Simulation summary

| Crystal | Space group | Case | experiment | Theory | Remark | Result |
|---|---|---|---|---|---|---|
| cubic NbW2Al | Fm-3m | - | - | DFT-PBE | without LO-TO splitting | highest-frequency Γ mode without LO–TO splitting 305 cm-1 |
| monoclinic TaNb2VO10 | Pm | -0.75% biaxial strain in the (001) plane | - | DFT-PBEsol | - | atomic volume 13.3 Å³ per atom |
| tetragonal YNbO4 (yttrium orthoniobate) | I-4m2 | - | - | DFT-PBEsol | - | lowest q = 0 optical phonon frequency ν_opt (minus sign if imaginary) -157.4 cm-1 |
| orthorhombic PtNiGeSi | Pmc21 | +0.5% biaxial strain in the (001) plane | - | DFT-PBEsol | - | distance from silicon to the furthest atom in its first coordination sphere 2.469 Å; strain component in the direction normal to (001) -0.483 % |
| hexagonal close-packed platinum | - | - | - | DFT-PBEsol | - | density of states within about 0.2 eV of the Fermi energy 1.888 states/eV per atom; average Fermi velocity 3.752 10⁵ m/s; C11 326.2 GPa; C12 356.3 GPa; C13 194.6 GPa; C33 382.5 GPa |
| monoclinic In3Ga2N5 | Cm | - | - | PET-OMat-S (machine-learned potential) | - | K0 134 GPa |
| C14 TiFe2 | - | -2.4% biaxial strain in the (0001) plane, other dimensions held | - | DFT (LDA) | - | nearest-neighbor distance averaged over all atoms 2.349 Å; min. Ti–1NN distance 2.632 Å; distance from titanium to the furthest atom in its first coordination sphere 2.774 Å |
| Cs2VPbBr6 | Fm-3m | - | - | DFT-PBE | - | magnetization M 0.30 μB per atom |
| tetragonal InAsAl2N4 | P-42m | - | - | SevenNet-0 (machine-learned potential) | without LO-TO splitting | highest-frequency Γ mode without LO–TO splitting 630 cm-1 |
| paraelectric lithium metaniobate | - | at 6 GPa | LiNbO3 (R3c) at ambient pressure: smallest direct gap = 3.8 eV (single crystal, optical absorption) | HSE06@PBE | - | calculated direct band gap 4.685 eV |
| rhombohedral TiAgAl2 | R3m | - | - | EAM (force field) | - | atomic volume 17.1 Å³ per atom |
| rhombohedral CoTi | R-3m | - | - | optB86b-vdW | - | atomic volume 13.2 Å³ per atom |
| Sm3Fe6Ga2 | Im-3m | - | - | DFT-PBE | - | atomic volume 16.9 Å³ per atom |
| BiSbSe3 | - | atomically thin sheet, -1% biaxial strain in its plane | - | DFT-PBEsol | - | CBM depth below vacuum 4.85 eV |
| rhombohedral Cu2Cd3P10 | R3m | -0.5% uniaxial strain along [1-100] | - | DFT-PBEsol | - | cell length a 7.361 Å; unit-cell edge length c 17.98 Å; calculated density 4.555 g/cm3; nearest-neighbor distance averaged over all atoms 2.272 Å; min. P–1NN distance 2.183 Å; distance from phosphorus to the furthest atom in its first coordination sphere 2.298 Å |
| rhombohedral IrCu | R-3m | on the lattice of CoCu | - | DFT-PBEsol | - | nearest-neighbor distance averaged over all atoms 2.461 Å; average distance from the Ir site to its 12 nearest neighbors 2.487 Å |
| trigonal LaLuAl2O6 | P-3m1 | +2.25% biaxial strain in the (11-20) plane | - | HSE06@PBE | - | calculated direct band gap 5.387 eV |
| rhombohedral BiScO3 (bismuth scandium oxide) | R3c | at 5 GPa | - | DFT-PBEsol | - | cell length a 5.664 Å; unit-cell edge length c 13.95 Å; calculated density 7.761 g/cm3; nearest-neighbor distance averaged over all atoms 2.093 Å; average distance from the Sc site to its 6 nearest neighbors 2.087 Å |
| orthorhombic GaAlS3 | Imma | - | - | DFT-PBEsol | - | cell length a 6.543 Å; unit cell dimension b 9.487 Å; unit-cell edge length c 5.787 Å; calculated density 3.567 g/cm3; nearest-neighbor distance averaged over all atoms 2.308 Å |
| GeBi2Sb2Se7 | P3m1 | - | - | rVV10 | doubtful: the gap is so narrow that the bands may be crossed or inverted | calculated direct band gap 0.095 eV |
| CdSnZnO3 | Pmm2 | - | - | revTPSS | - | ΔEf -1.08 eV/atom |
| orthorhombic PbZnSSe | Amm2 | on the lattice of PbSnSSe | - | rev-vdW-DF2 | - | nearest-neighbor distance averaged over all atoms 2.593 Å; average distance from the Zn site to its 5 nearest neighbors 2.894 Å |
| C49 titanium disilicide | Cmcm | -1% uniaxial strain along [010] | unstrained TiSi2 (Fddd): volume = 14.14 Å³/atom (diffraction) | PET-OMat-S (machine-learned potential) | - | atomic volume 14.3 Å³ per atom |
| Lu4PdGe8 | Pmm2 | at 10 GPa | - | DFT-PBE | - | density of states within about 0.4 eV of the Fermi energy 0.330 states/eV per atom |
| monoclinic InBAl2As4 | Pm | - | - | PET-MAD-S 1.6 (machine-learned potential) | without LO-TO splitting | highest-frequency Γ mode without LO–TO splitting 565 cm-1 |
| monoclinic Cu2InScO4 | P2/m | - | - | DFT-PBEsol | - | lowest q = 0 optical phonon frequency ν_opt (minus sign if imaginary) 39.60 cm-1; mean high-frequency relative permittivity 5.727; polarization-averaged long-wavelength refractive index 2.393 |
| rhombohedral LaSb2FeO6 | R3 | - | - | PET-OMat-S (machine-learned potential) | doubtful: it relaxed to a cell whose proportions differ from the given one's by over 8% | K0 61 GPa |
| Be3GaPBi2 | P-6m2 | - | - | PET-MAD-S 1.6 (machine-learned potential) | - | ΔEf 0.23 eV/atom |
| rhombohedral YNbC2 | R-3m | - | - | DFT-PBE | - | ΔEf -0.49 eV/atom |
| cubic Ca3Pb | Pm-3m | -1.6% uniaxial strain along [001] | - | AM05 | - | average Fermi velocity 2.558 10⁵ m/s |
| rhombohedral ZrTaSiN | R3m | - | - | DFT-PBE | - | density of states within about 0.2 eV of the Fermi energy 0.405 states/eV per atom; average Fermi velocity 4.247 10⁵ m/s |
| trigonal CdZnTe2 | P3m1 | -0.5% biaxial strain in the (0001) plane | - | DFT-PBE | - | cell length a 4.474 Å; unit-cell edge length c 7.457 Å; calculated density 5.563 g/cm3; nearest-neighbor distance averaged over all atoms 2.718 Å; min. Cd–1NN distance 2.808 Å; distance from cadmium to the furthest atom in its first coordination sphere 2.843 Å |